When Ca3WO6 (P21/c) is measured, the formation enthalpy is -2933 kJ/mol, or -3.0399 eV/atom (298 K). According to WC, Ca3WO6 [P21/c] (remark: doubtful: it includes the strain energy of another functional's geometry) has an enthalpy of formation of -2.9 eV per atom.
At the DFT-PBE level, the rhombohedral Zn₂CdMg₂S₅(11-20) surface [R3m] (5.9 Å slab) shows a calculated lowest direct bandgap of 2.629 eV.
According to DFT-PBE, trigonal MoTiC [P3m1] has a minimum optical phonon frequency ω_min at the Γ point (imaginary modes negative) of 172.0 cm⁻¹.
At the DFT-PBE level, TiGe2O6 [C2] shows a calculated lowest direct bandgap of 4.063 eV.
At the DFT-PBE level, a neutral P monovacancy (V_P) (next to 1 Cd, 4 Li and 3 Zn) in rhombohedral ZnCdLi₂P₂ [R3m] (24-atom host supercell) shows a mean outward NN displacement Δr around the defect of -0.073 angstrom and a maximum atomic displacement in the host lattice of 0.364 angstrom.
At the rev-vdW-DF2 level, an ultrathin sheet of monoclinic Ge₂SSe [P2₁/m] (3L) shows a mean distance to the closest neighbouring atom of 2.482 angstrom, a z_max − z_min of the atomic positions of 13.32 angstrom and an avg. interlayer spacing of 5.362 angstrom.
At the PET-OMAD-S (machine-learned potential) level, a neutral H interstitial in Au2Cu [P-3m1] (27-atom cell, Au-rich) shows a formation energy E_f of 0.4 eV.
At the DFT-PBE level, the thortveitite-type In₂Si₂O₇(1 1 0) surface (10.5 Å slab) shows a mean distance to the closest neighbouring atom of 1.734 angstrom, a geometric slab thickness excluding atomic radii of 9.600 angstrom and a separation of the closest pair of atoms of 1.629 angstrom.
According to MEAM (force field), the zinc blende AlN(1 1 0) surface (13.9 Å slab) has a surface energy σ of 1.8 J m⁻².
According to r2SCAN+D3(BJ)-ATM+SOC, an ultrathin sheet of hexagonal TaSe₂ [P6₃/mmc] (1L nanosheet) (remark: doubtful: it includes the strain energy of another functional's geometry) has a cleavage energy of 0.3 J m⁻².
In experiments on RuSi0.5Ge0.5 (alloy, P213), the band gap is 0.2 eV (electrical transport). At the PBE0+D3(BJ) level, monoclinic Ru₂GeSi [P2₁] (remark: doubtful: the step to a band edge, which was taken from another method's bands, may not hold here) shows a calculated lowest direct bandgap of 1.370 eV.
At the PBE+D3(BJ) level, an ultrathin sheet of orthorhombic Sn₃CuO₄ [Pmm2] (1L nanosheet) shows a calculated band gap Eg of 0.0 eV.
At the DFT-PBEsol level, GaAl3O6 [R3] (remark: doubtful: it includes the strain energy of another functional's geometry) shows an enthalpy of formation of -2.8 eV per atom.
According to DFT-PBEsol, the orthorhombic Pd₂GeSi(1 0 0) surface [Pmn2₁] (3.5 Å slab) has a D(E) averaged from about 0.2 eV below to about 0.2 eV above EF of 0.460 states/eV per atom.
At the DFT (r2SCAN) level, the (010) surface of Ca2SnGe [Amm2] (4.6 Å film) shows a surface energy σ of 0.8 J m⁻².
At the DFT-PBEsol level, WPN [P3m1] shows a Debye temperature derived from elastic moduli of 546.9 K.